First-principles data

Compound; Symmetry; Method; Average volume per atom [Å³ per atom]; measured
HgCd; R-3m; DFT-PBE; 24.7; -
Ca2IrO4; Cmce; MACE-MPA-0 (machine-learned potential); 12.9; Ca2IrO4 (P-62m): volume = 11.70 Å³/atom (diffraction)